## Cr2NF2Cl (Pmmm)
PBE results
density of states within about 0.2 eV of the Fermi energy: 0.326 states/eV per atom
spin polarization ratio near the Fermi energy: 58.92 %
maximum local spin moment: 2.509 Bohr magnetons

## AgMo3 (Pm-3m)
PBE results
crystallographic density Dx: 10.31 g/cm^3
average nearest-neighbour interatomic distance: 2.825 Å
lattice parameter a: 3.995 Å
mean distance between the molybdenum site and the 12 closest atoms: 2.825 Å

## rhombohedral double perovskite Ba2BiTaO6
r2SCAN+D3(BJ)-ATM results
relative energy vs. the Fm-3m polymorph: -15.73 meV per atom

## IrCo (R-3m)
LDA (VWN) results
density of states within about 0.2 eV of the Fermi energy: 1.378 states/eV per atom
mean Fermi velocity ⟨vF⟩: 4.077 10⁵ m/s
spin polarization ratio near the Fermi energy: -3.09 %
maximum local spin moment: 1.170 Bohr magnetons

## VTiGe2Si2 (F222)
r²SCAN results
density of states within about 0.2 eV of the Fermi energy: 0.334 states/eV per atom

## RuNiSi2 (P21), biaxially strained by -2% in the (001) plane
PBEsol results
strain energy: 12.17 meV per atom
average in-plane stress (tensile positive): -8.294 GPa

## Cs2AgCrCl6 (P-3m1), +2% uniaxial strain along [11-20]
PBE results
lattice parameter a: 7.379 Å
cell parameter along the c axis: 6.638 Å
crystallographic density Dx: 3.344 g/cm^3
average nearest-neighbour interatomic distance: 2.678 Å
minimum distance from Cl to its nearest neighbors: 2.383 Å
distance from chlorine to the furthest atom in its first coordination sphere: 2.387 Å

## silicon diselenide (SiSe2) (I-42d)
PBE results
calculated band gap: 2.44 eV
lab value: SiSe2 (phase not stated): band gap 2.4 eV

## ordered W0.5Mo0.5 (Cmmm)
CHGNet 0.3.0 (machine-learned potential) results
lowest zone-center optical phonon frequency (negative if imaginary): 80.04 cm-1

## Na3CaYSe4 (P-43m)
PBEsol results
hole effective mass (harmonic mean over directions): 1.129 mₑ
polycrystalline shear modulus in the Voigt-Reuss-Hill approximation: 9.34 GPa
Young's modulus (Voigt–Reuss–Hill average): 25.77 GPa
elastic tensor component C11: 48.78 GPa
elastic tensor component C12: 29.27 GPa

## Sr2GaVO6 (Fm-3m)
TPSS results
hole effective mass (harmonic mean over directions): 1.102 mₑ

## LiPN2 (I-42d), -1% biaxial strain in the (001) plane
PBE results
conduction-band effective mass: 0.45 mₑ

## PbTiBr6, ultrathin sheet, uniaxial Δa/a0 = +3.2% at fixed transverse dimensions, with a the shortest lattice vector
MACE-MPA-0 (machine-learned potential) results
strain energy: 2.115 meV per atom
uniaxial membrane stress (negative in compression): 0.356 N/m

## cubic BaMoO3
PBE results
bulk modulus: 176 GPa

## GeSn3Zn2O6 (P4mm)
r2SCAN+rVV10 results
remark: doubtful
conduction-band effective mass: 1.53 mₑ

## MnFePtNi5 (P4/mmm), -2% biaxial strain in the (100) plane
PET-OMat-S (machine-learned potential) results
V/N: 11.5 Å³/atom

## SrPb2V6O18 (R3m)
r²SCAN results
maximum local spin moment: 0.000 Bohr magnetons

## Hf2TiO6 (Immm)
PBE results
enthalpy of formation: -3.22 eV/atom

## ordered Mo0.75W0.25S2 (Imm2)
LDA results
calculated smallest direct gap: 1.515 eV

## wurtzite CuI (P63mc)
PBE+D3(BJ) results
lowest zone-center optical phonon frequency (negative if imaginary): 32.05 cm-1

## LiVF3 (R-3)
WC results
calculated band gap: 2.09 eV

## Mg3CdZn2O6 (P3m1)
PBEsol results
V/N: 12.5 Å³/atom

## Sc3RuC4 (Immm), -3% biaxial strain in the (001) plane
PBEsol results
density of states within about 0.2 eV of the Fermi energy: 0.337 states/eV per atom
average in-plane stress (tensile positive): -14.37 GPa

## ReMoS2Te2 (P3m1)
PBE+D3(BJ) results
V/N: 20.3 Å³/atom

## 3C-barium ruthenate
PBE results
crystallographic density Dx: 7.203 g/cm^3
average nearest-neighbour interatomic distance: 2.188 Å
lattice parameter a: 4.042 Å
mean distance between the barium site and the 5 closest atoms: 2.858 Å
lab value: a = 4.006 Å (powder X-ray diffraction)

## silica (SiO2) (Ima2), biaxially strained by -1% in the (001) plane
PBEsol results
strain energy: 1.529 meV per atom
average in-plane stress (tensile positive): -1.024 GPa

## Li6NiB4O10 (P-1)
r²SCAN results
net magnetization: 0.10 μB/atom

## Cd2Zn6S6TeSe (Pm), biaxially strained by +3% in the (100) plane
PBE results
hole effective mass (harmonic mean over directions): 0.324 mₑ

## ordered Hf0.6Ti0.4N (I4/mmm)
PBEsol results
calculated band gap: 0.00 eV

## Ta11V2Fe6Co7 (R-3m)
PBE results
enthalpy of formation: -0.18 eV/atom

## Sn2FeNbO6 (P4/mmm), at 1.5 gigapascals
PBEsol results
net magnetization: 0.25 μB/atom

## PHF2 (P212121), biaxially strained by -2.25% in the (001) plane
r2SCAN+D3(BJ) results
lattice parameter a: 4.170 Å
b: 5.961 Å
cell parameter along the c axis: 7.554 Å
crystallographic density Dx: 2.476 g/cm^3
average nearest-neighbour interatomic distance: 1.506 Å
minimum distance from F to its nearest neighbors: 1.598 Å